First-principles data

| Crystal | Space group | Case | Theory | Result | experiment |
|---|---|---|---|---|---|
| K3HCl2 | P-3m1 | +1.5% uniaxial strain along [11-20] | DFT (PBEsol) | mean atomic volume 28.1 Å3/atom | - |
| tantala (Ta2O5) | C2/m | +1% (100) biaxial strain | DFT (PBEsol) | mean atomic volume 18.2 Å3/atom | unstrained Ta2O5 (Pmmm): volume 12.73 Å³/atom (diffraction) |
| Hg4ZnS2Te3 | R3m | - | r2SCAN+rVV10 | mean atomic volume 29.6 Å3/atom | - |
| SnZrSi2O7 | C2 | - | DFT (r2SCAN) | formation enthalpy -2.85 eV/atom | - |